Computed values

At the r²SCAN level, SnRu$_2$Ti (space group Fm$\bar{3}$m) (lattice parameters set to ZrRu$_2$Sn values) shows a lowest optical phonon at the zone centre (negative if imaginary) of 173.3 cm⁻¹.

According to vdW-DF3-opt2, Y2AuZn (space group Pm) has a density of states within about 0.2 eV of the Fermi level of 0.811 states/eV per atom and a mean Fermi velocity of 2.712 10⁵ m/s.

At the r²SCAN level, Zn$_4$CdTe$_5$ (space group P3m1) shows a lattice constant a of 4.368 Å, a lattice constant c of 36.15 Å, a density of 5.626 g/cm³, a mean distance to the nearest neighbour of 2.666 Å, a shortest distance from Cd to its first shell of neighbours of 2.778 Å and a longest distance from Cd to its first shell of neighbours of 2.819 Å.

At the r2SCAN+D3(BJ) level, hcp magnesium metal (space group P6$_3$/mmc) (uniaxially strained by -3.6% along [11$\bar{2}$0]) shows a calculated band gap of 0.0 eV. As measured, unstrained Mg (P63/mmc) has a band gap of 0 eV (a metal, no gap).

At the r²SCAN level, In$_2$YCsI$_4$Br$_2$ (space group P1) (uniaxially strained by +1% along [001]) (remark: doubtful: this method may have relaxed the cell to another structure than the given one) shows a static permittivity of 12.

At the r²SCAN level, FrRb2I3 (space group P-3m1) shows a highest zone-centre vibration of the computed cell of 88.02 cm⁻¹.

According to r²SCAN, Sr$_2$LiNa$_3$Se$_4$ (space group Cm) has an energy of formation of -1.7 eV/atom.

According to r²SCAN, HfSi$_5$C$_6$ (space group R3) (ε$_{biax}$ = +3% in the (0001) plane, all other strains zero) has a calculated smallest direct gap of 2.506 eV.

At the DD-RSH-CAM level, Li$_4$NI (space group R$\bar{3}$m) shows a calculated band gap of 3.3 eV.

According to HISS, In$_3$AuBa (space group I4mm) has a lowest optical phonon at the zone centre (negative if imaginary) of 50.13 cm⁻¹.

At the r²SCAN level, Lu$_2$ZnO$_4$ (space group Fd$\bar{3}$m) shows a lowest optical phonon at the zone centre (negative if imaginary) of 43.17 cm⁻¹.

According to HSE, ZnTi$_2$ (space group P6$_3$/mmc) (lattice parameters set to Ti$_2$Al values) (remark: doubtful: the cells may be in different spin or electronic states, so their differences needn't come from the stated change) has a density of states within about 0.2 eV of the Fermi level of 0.245 states/eV per atom.

According to PET-OMat-S (machine-learned potential), thortveitite-type zinc diphosphate has a volume of 11 Å³/atom. Measurements on Zn2P2O7 (C2/c) find a volume of 10.96 Å³/atom (diffraction).

According to LDA, CoPdCu2In (space group P3m1) (remark: not the ground state) has a net moment of 0.3 μB/atom.

According to SevenNet-0 (machine-learned potential), Mg6Zn2N (space group P4/mmm) has an elastic constant C44 of 14.13 GPa, a Poisson's ratio (Hill average) of 0.360, a longitudinal speed of sound in a polycrystal of 4.765 km/s, a transverse speed of sound in a polycrystal of 2.227 km/s and an elastic Debye temperature of 285.0 K.

According to r²SCAN, BeCu2SnSe2S2 (space group C2) has a hole mass (harmonic mean over directions) of 0.350 m_e, a highest zone-centre vibration of the computed cell of 489.1 cm⁻¹ and an energy of mixing from BeCu2SnSe4 and BeCu2SnS4 in the I-4 structure of 7.712 meV/atom.

At the GGA-PBEsol level, W$_2$VTiN$_4$ (space group Pmm2) shows a density of states within about 0.2 eV of the Fermi level of 0.324 states/eV per atom, a shear modulus (Hill average) of 233.8 GPa, a Young's modulus (Hill average) of 576.7 GPa, a Poisson's ratio (Hill average) of 0.233, a longitudinal speed of sound in a polycrystal of 7.673 km/s and a transverse speed of sound in a polycrystal of 4.525 km/s.

According to GGA-PBEsol, LaAuCuGa (space group R3m) (on the lattice of LaNiCuGa) has a phonon-limited resistivity at 300 K of 49 μΩ cm.

According to HISS, SnCd3Se2Te2 (space group R3m) (on the lattice of SnGe3Se2Te2) has a calculated band gap of 0.0 eV.

At the PET-OMat-S (machine-learned potential) level, W$_2$SrBa$_2$O$_9$ (space group R$\bar{3}$m) (sheared by +1.12% between the [1$\bar{1}$00] and [0001] axes) shows an energy relative to the unstrained cell of 0.282 meV/atom and a shear stress of 0.564 GPa.

According to GGA-PBEsol, GaAuBa$_4$ (space group P4/mmm) (remark: doubtful) has a density of states within about 0.2 eV of the Fermi level of 1.053 states/eV per atom.

According to PET-MAD-S 1.6 (machine-learned potential), AlIn3NP3 (space group Cm) (+2.4% shear strain between [100] and [010]) has an energy relative to the unstrained cell of 1.107 meV/atom and a shear stress of 0.720 GPa.

At the GGA-PBEsol level, BiAu$_4$Sr$_4$Sb$_3$ (space group P$\bar{4}$3m) shows a volume of 28 Å³/atom.

At the PET-OMAD-S (machine-learned potential) level, In4Ga2P3As3 (space group P3m1) shows a shear modulus (Hill average) of 29.54 GPa, a Young's modulus (Hill average) of 76.37 GPa, an elastic constant C11 of 106.0 GPa, an elastic constant C12 of 41.56 GPa, an elastic constant C13 of 34.67 GPa and an elastic constant C33 of 119.5 GPa.